Calculated properties

| Formula | Symmetry | Case | Method | Remark | Result | measured |
|---|---|---|---|---|---|---|
| tetragonal AgKC$_{2}$ | P4/mmm, No. 123 | -2.25% (110) biaxial strain | r2SCAN | - | calculated band gap 2.43 eV | - |
| tetragonal Pd$_{2}$Zr$_{3}$Hf | P4mm, No. 99 | under 4 GPa pressure | SevenNet-0 (machine-learned potential) | - | lowest optical phonon at the zone centre (negative if imaginary) 52.14 cm⁻¹ | - |
| kesterite SnZnCu$_{2}$Se$_{4}$ | - | -1% (001) biaxial strain | r2SCAN | - | lowest optical phonon at the zone centre (negative if imaginary) 60.75 cm⁻¹; mean lattice thermal conductivity at 300 K 7.520 W/(m K); lattice thermal conductivity across the c axis at 300 K 7.437 W/(m K); lattice thermal conductivity along the c axis at 300 K 7.685 W/(m K); mean lattice thermal conductivity at 300 K with a single isotope of each element 7.600 W/(m K) | SnZnCu2Se4 (I-4): thermal conductivity 3.75 W/(m K) (at slightly above 300 K, on a pressed powder); unstrained SnZnCu2Se4 (I-4): thermal conductivity 3.2 W/(m K) |
| hexagonal SnGaV$_{4}$C$_{2}$ | P$\bar{6}$m2, No. 187 | - | HSE12 | - | elastic constant C33 307.1 GPa; elastic constant C44 147.2 GPa; Poisson's ratio (Hill average) 0.262; longitudinal speed of sound in a polycrystal 6.915 km/s; transverse speed of sound in a polycrystal 3.928 km/s; elastic Debye temperature 564.4 K | - |
| tetragonal In$_{2}$CuPSe$_{2}$ | I$\bar{4}$m2, No. 119 | - | PBEsol | - | formation energy -0.34 eV/atom | - |
| tetragonal CuPdHfGe$_{2}$ | I$\bar{4}$m2, No. 119 | - | PBEsol | - | density of states within about 0.2 eV of the Fermi level 0.263 states/eV per atom; shear modulus (Hill average) 40.59 GPa; Young's modulus (Hill average) 111.9 GPa; elastic constant C11 172.2 GPa; elastic constant C12 145.3 GPa; elastic constant C13 129.3 GPa | - |
| rhombohedral In$_{2}$LaKBr$_{6}$ | R3, No. 146 | - | PBEsol | doubtful: two programs disagree under PBEsol | calculated band gap 2.64 eV | - |
| TiHfMoC3 | Imm2 | - | PBEsol | - | bulk modulus 291 GPa | - |
| rhombohedral MgLiSeI | R3m, No. 160 | - | PBEsol+D3 | - | volume 27.4 Å³/atom | - |
| Cs4ZnP2 | R-3m | +0.8% biaxial strain parallel to (0001) | PBEsol | doubtful | static dielectric constant 9.7 | - |
| Mg4Cu3Ga | P4/mmm | - | rVV10 | - | density of states within about 0.2 eV of the Fermi level 0.301 states/eV per atom | - |
| monoclinic Sn$_{2}$Ag$_{3}$CuY$_{4}$ | Cm, No. 8 | - | HISS | - | density of states within about 0.4 eV of the Fermi level 0.524 states/eV per atom | - |